First-principles data

At the r2SCAN level, ordered CaMg<sub>2</sub>Te<sub>0.5</sub>S<sub>2.5</sub> (C2/m) shows a polycrystalline P-wave velocity of 6.292 km s⁻¹, a transverse elastic wave velocity in the polycrystal of 3.713 km s⁻¹ and a Debye temperature Θ<sub>D</sub> from the average sound velocity of 445.2 K. According to PET-OMat-S (machine-learned potential), CoPt<sub>8</sub> (I4/mmm) has a lowest zone-centre optic mode frequency (negative when imaginary) of 85.82 cm-1. According to r2SCAN, Cs2LiTlCl6 (Fm-3m) has a lowest zone-centre optic mode frequency (negative when imaginary) of 50.25 cm-1, a mean clamped-ion dielectric constant of 3.191, a polarization-averaged long-wavelength refractive index of 1.786 and a n<sub>e</sub> − n<sub>o</sub> of 0.000. At the DD-r²SCANH level, Te2SeSO8 (Cm) (+3% biaxial strain in the (010) plane, other dimensions held) shows a theoretical band gap of 5.21 eV. According to MACE-MPA-0 (machine-learned potential), LaZrNi<sub>4</sub>Ga<sub>2</sub> (P-6m2) has an elastic tensor component C<sub>44</sub> of 39.40 GPa, a Poisson's ratio (Voigt–Reuss–Hill average) of 0.312, a polycrystalline P-wave velocity of 4.484 km s⁻¹, a transverse elastic wave velocity in the polycrystal of 2.342 km s⁻¹ and a Debye temperature Θ<sub>D</sub> from the average sound velocity of 307.8 K. According to PBEsol, hexagonal Mn3Ge (P63/mmc) (-1.5% uniaxial strain along [0001]) has a lowest zone-centre optic mode frequency (negative when imaginary) of 128.4 cm-1. At the r2SCAN level, Mn2Co3Al (Cmmm) (+0.75% biaxial strain in the (100) plane) (remark: without LO-TO splitting) shows a maximum zone-center phonon frequency (no LO-TO splitting) of 375 cm-1. According to HSE06+D3(BJ), Sn<sub>3</sub>SeS<sub>5</sub> (R3) (-1.5% uniaxial strain along [11-20]) has a theoretical minimum vertical band gap of 2.136 eV, an energy relative to the unstrained structure of 2.028 meV atom⁻¹ and an axial stress under uniaxial loading (tensile positive) of -1.955 GPa. At the r2SCAN level, CuPtAg4 (C2/m) (remark: without LO-TO splitting) shows a maximum zone-center phonon frequency (no LO-TO splitting) of 195 cm-1. According to RPA@r²SCAN, PdCuAsO (P4/nmm) has a formation energy of -0.27 eV/atom. At the HSE06 level, KAgZn<sub>3</sub>O<sub>4</sub> (Cm) (+1.6% biaxial strain in the (010) plane) (remark: without LO-TO splitting) shows a maximum zone-center phonon frequency (no LO-TO splitting) of 585 cm-1. At the vdW-DF-cx level, AlZr<sub>2</sub>Au<sub>3</sub> (P4/mmm) shows a lowest zone-centre optic mode frequency (negative when imaginary) of 54.88 cm-1. According to PET-MAD-S 1.6 (machine-learned potential), ordered AlSn<sub>0.5</sub>Ge<sub>0.5</sub>Se<sub>1.5</sub>S<sub>0.5</sub> (Cm) has a Debye temperature Θ<sub>D</sub> from the average sound velocity of 242.5 K. According to HSE06, RbTaF<sub>6</sub> (Fm-3m) (+1% uniaxial strain along [001]) has a theoretical band gap of 8.80 eV. At the r²SCAN+D3(BJ)-ATM level, RbCuO (I4/mmm) (remark: without LO-TO splitting) shows a maximum zone-center phonon frequency (no LO-TO splitting) of 612 cm-1. According to PBEsol, Hf2ZrTa3Cr6 (Cmmm) has a lowest zone-centre optic mode frequency (negative when imaginary) of 92.97 cm-1. At the HSE06 level, Pb3Mg3Se5Te (P3m1) shows an average volume per atom of 33.7 Å³/atom. According to HSE06, LiCuSc<sub>2</sub>Se<sub>4</sub> (I-42m) (remark: without LO-TO splitting) has a maximum zone-center phonon frequency (no LO-TO splitting) of 313 cm-1. According to MACE-MPA-0 (machine-learned potential), Ag2SeI4 (I4/m) has a compression modulus of 5 GPa. At the rMS-RPBEl level, TiSe<sub>2</sub> (Pbcn) (-2.4% biaxial strain in the (001) plane) shows an average volume per atom of 21.6 Å³/atom. Measurements on unstrained TiSe2 (P-3m1) find a volume of 21.80 Å³/atom (diffraction). According to MACE-MPA-0 (machine-learned potential), Nb<sub>4</sub>InB<sub>2</sub>P (P-6m2) has an average volume per atom of 15.2 Å³/atom. At the LDA level, MgNbIrNi (F-43m) shows a density of states N(E) averaged over approximately E<sub>F</sub> ± 0.2 eV of 0.803 states/eV per atom and an avg. Fermi velocity v<sub>F</sub> of 3.334 10⁵ m/s. According to PET-MAD-S 1.6 (machine-learned potential), MgAgGaSe3 (Cm) has an average volume per atom of 25.4 Å³/atom. At the r2SCAN level, LaCoPt2Al2 (Cccm) shows a polycrystalline shear modulus in the Voigt-Reuss-Hill approximation of 75.48 GPa, an E<sub>VRH</sub> of 193.7 GPa, an ω<sub>max</sub>(Γ) of the simulation cell of 413.5 cm-1, a Poisson's ratio (Voigt–Reuss–Hill average) of 0.283, a polycrystalline P-wave velocity of 4.919 km s⁻¹ and a transverse elastic wave velocity in the polycrystal of 2.705 km s⁻¹. According to HSE06, SrPdRhGe<sub>2</sub> (I-4m2) has a theoretical band gap of 0.00 eV. According to r2SCAN, ordered Al<sub>0.25</sub>In<sub>0.75</sub>N (P-43m) has a compression modulus of 156 GPa. At the HSE06 level, powellite (CaMoO<sub>4</sub>) (-1.5% uniaxial strain along [110]) shows a theoretical minimum vertical band gap of 5.028 eV, an energy relative to the unstrained structure of 1.025 meV atom⁻¹ and an axial stress under uniaxial loading (tensile positive) of -1.678 GPa. Experiment gives unstrained CaMoO4 (tetragonal scheelite, I41/a) a band gap of 3.79 eV (powder, UV-vis diffuse reflectance). According to PBEsol, TaCu<sub>2</sub>Al (P4/mmm) has a polycrystalline shear modulus in the Voigt-Reuss-Hill approximation of 71.30 GPa, an E<sub>VRH</sub> of 187.5 GPa, an elastic tensor component C<sub>11</sub> of 225.9 GPa, an elastic tensor component C<sub>12</sub> of 146.4 GPa, an elastic tensor component C<sub>13</sub> of 143.6 GPa and an elastic tensor component C<sub>33</sub> of 203.4 GPa. At the PBEsol level, Y<sub>2</sub>Mn<sub>3</sub>RuSi<sub>4</sub> (C222) (remark: doubtful: it relaxed to a cell whose proportions differ from the given one's by over 8%) shows a compression modulus of 149 GPa. According to PBEsol, Sn<sub>3</sub>Si<sub>4</sub>Ge<sub>7</sub> (R3m) has a theoretical band gap of 0.00 eV. According to PBEsol, Li<sub>2</sub>Ba<sub>2</sub>BiAs (P-6m2) has a m<sub>e</sub>* of 0.34 m0. At the PBEsol level, ordered CuIn<sub>0.5</sub>Ga<sub>0.5</sub>S<sub>2</sub> (I-4) (-0.75% uniaxial strain along [110]) (remark: without LO-TO splitting) shows a maximum zone-center phonon frequency (no LO-TO splitting) of 341 cm-1.